C4H8N2O5 (Pnma): calculated and measured properties

Volume: calculated: r²SCAN+rVV10 8.4 Å³/atom | measured: 9.20 Å³/atom (220 K, diffraction); 9.18 Å³/atom (218 K, diffraction)